DFT results

Formula & Space group & Case & Method & Result & measured \\
\hline
Sn$_{5}$Ge$_{4}$Pb$_{3}$ & Cm & - & PET-OMat-S (machine-learned potential) & lowest optical phonon at the zone centre (negative if imaginary) 16.81 cm⁻¹ & - \\
Y6InBiO2 & Fm-3m & +1% uniaxial strain along [110], other dimensions held & HSE06 & lowest optical phonon at the zone centre (negative if imaginary) 63.15 cm⁻¹ & - \\
MoSeTe & P$\bar{3}$m1 & - & r2SCAN+rVV10 & lowest optical phonon at the zone centre (negative if imaginary) 20.61 cm⁻¹ & - \\
Li$_{2}$SnO$_{3}$ (lithium tin oxide) & Cmmm & -1.2% uniaxial strain along [100] & PET-OMat-S (machine-learned potential) & lowest optical phonon at the zone centre (negative if imaginary) 200.8 cm⁻¹ & - \\
ordered Sn$_{0.4}$Ge$_{0.2}$Si$_{0.4}$ & R$\bar{3}$m & - & GFN1-xTB (tight binding) & lowest optical phonon at the zone centre (negative if imaginary) 16.12 cm⁻¹ & - \\
SrCu$_{2}$Te$_{2}$ (strontium copper telluride) & I4/mmm & +2.4% uniaxial strain along [100] & PET-MAD-S 1.6+D3(BJ) (machine-learned potential) & lowest optical phonon at the zone centre (negative if imaginary) 40.95 cm⁻¹ & - \\
PbSn$_{4}$SeTe$_{4}$ & I4mm & - & PBEsol & lowest optical phonon at the zone centre (negative if imaginary) -56.80 cm⁻¹ & - \\
ordered In$_{0.5}$Al$_{1.5}$NAs & P3m1 & at 5 GPa & PBEsol & lowest optical phonon at the zone centre (negative if imaginary) 42.69 cm⁻¹ & - \\
ordered Mg$_{0.2}$Cd$_{0.4}$Hg$_{0.4}$Se & I$\bar{4}$m2 & -2.4% uniaxial strain along [110] & r2SCAN & lowest optical phonon at the zone centre (negative if imaginary) 14.54 cm⁻¹ & - \\
3R-YCuO$_{2}$ & - & -1% biaxial strain in the (11-20) plane & PBEsol & lowest optical phonon at the zone centre (negative if imaginary) 121.8 cm⁻¹; mean electronic relative permittivity 5.094; long-wavelength refractive index (mean over directions) 2.257 & - \\
RbGeSbI$_{6}$ & P312 & - & PBEsol & lowest optical phonon at the zone centre (negative if imaginary) 13.76 cm⁻¹; mean electronic relative permittivity 5.106; long-wavelength refractive index (mean over directions) 2.260 & - \\
Ir$_{4}$NiSi$_{2}$ (iridium nickel silicide) & R$\bar{3}$m & - & PBEsol & lowest optical phonon at the zone centre (negative if imaginary) 112.8 cm⁻¹ & - \\
Sr2SnPbSi & Pm & +2.4% biaxial strain in the (010) plane & HSE06 & lowest optical phonon at the zone centre (negative if imaginary) 49.77 cm⁻¹ & - \\
Al5N2P3 & Imm2 & - & PBEsol & lowest optical phonon at the zone centre (negative if imaginary) 115.6 cm⁻¹ & - \\
CsVN$_{2}$ (cesium vanadium nitride) & Fd$\bar{3}$m & - & optB88-vdW & lowest optical phonon at the zone centre (negative if imaginary) 70.47 cm⁻¹ & - \\
Sn$_{3}$Si$_{4}$C$_{3}$ & R3m & - & PBEsol & lowest optical phonon at the zone centre (negative if imaginary) 30.81 cm⁻¹ & - \\
ordered Hg$_{0.25}$Zn$_{0.75}$Se$_{0.25}$Te$_{0.75}$ & Amm2 & - & PBEsol & lowest optical phonon at the zone centre (negative if imaginary) 18.91 cm⁻¹; mean lattice thermal conductivity at 300 K 2.308 W/(m K); mean lattice thermal conductivity at 300 K with a single isotope of each element 2.343 W/(m K) & - \\
FeCo2Ga & Fm-3m & +2.4% biaxial strain in the (001) plane & PET-OMat-S (machine-learned potential) & lowest optical phonon at the zone centre (negative if imaginary) 192.1 cm⁻¹ & - \\
InAl$_{3}$N$_{3}$As & R3m & - & PBEsol & lowest optical phonon at the zone centre (negative if imaginary) 68.91 cm⁻¹ & - \\
TiPtGe (titanium platinum germanide) & P6$_{3}$mc & - & PBEsol & lowest optical phonon at the zone centre (negative if imaginary) 76.34 cm⁻¹; resistivity from phonons at 300 K (in the basal plane) 48.98 μΩ cm; resistivity from phonons at 300 K (along c) 92.03 μΩ cm; electron-phonon coupling constant λ 0.312; electrons' mean free path at 300 K 13.53 nm & TiPtGe (Pnma): resistivity 1085 μΩ cm (polycrystal, 300 K, four-probe) \\
CaMgVI$_{6}$ (calcium magnesium vanadium iodide) & P312 & +1% biaxial strain in the (0001) plane & MACE-MPA-0+D3(BJ) (machine-learned potential) & lowest optical phonon at the zone centre (negative if imaginary) 44.35 cm⁻¹ & - \\
Mn2CoGa & F-43m & +3.6% biaxial strain in the (001) plane, other dimensions held & SevenNet-l3i5 (machine-learned potential) & lowest optical phonon at the zone centre (negative if imaginary) 33.83 cm⁻¹ & - \\
Ta$_{2}$NbCN$_{2}$ & Pm & - & PBEsol & lowest optical phonon at the zone centre (negative if imaginary) 131.7 cm⁻¹ & - \\
LaZnGe$_{3}$ (lanthanum zinc germanide) & I$\bar{4}$m2 & - & PBEsol & lowest optical phonon at the zone centre (negative if imaginary) 46.82 cm⁻¹ & - \\
Fr$_{2}$LuInI$_{6}$ (francium lutetium indium iodide) & Fm$\bar{3}$m & - & SOGGA11 & lowest optical phonon at the zone centre (negative if imaginary) -53.90 cm⁻¹; mean electronic relative permittivity 2.866; long-wavelength refractive index (mean over directions) 1.693; birefringence (extraordinary less ordinary index) 0.000 & - \\
ordered Mg$_{0.25}$Cd$_{0.25}$Hg$_{0.5}$S & Pm & - & PET-MAD-S 1.6 (machine-learned potential) & lowest optical phonon at the zone centre (negative if imaginary) 23.18 cm⁻¹ & - \\
SrMgNI & P$\bar{6}$m2 & - & PET-OMat-S (machine-learned potential) & lowest optical phonon at the zone centre (negative if imaginary) 40.61 cm⁻¹ & - \\
NaZn$_{2}$AlTe$_{4}$ (sodium zinc aluminum telluride) & I$\bar{4}$2m & - & HSE06 & lowest optical phonon at the zone centre (negative if imaginary) 43.44 cm⁻¹ & - \\
Cs$_{2}$SnCl$_{2}$I$_{2}$ & I4/mmm & -0.8% biaxial strain in the (100) plane & LDA & lowest optical phonon at the zone centre (negative if imaginary) 26.54 cm⁻¹ & - \\
ordered Hf$_{0.2}$Zr$_{0.8}$ & Immm & -2% biaxial strain in the (010) plane & PBEsol & lowest optical phonon at the zone centre (negative if imaginary) 69.48 cm⁻¹ & - \\
hexagonal diamond Si & - & +1% biaxial strain in the (11-20) plane & HSE06 & lowest optical phonon at the zone centre (negative if imaginary) 112.0 cm⁻¹ & - \\
InGa5P3As3 & P3m1 & - & PBEsol & lowest optical phonon at the zone centre (negative if imaginary) 35.63 cm⁻¹ & - \\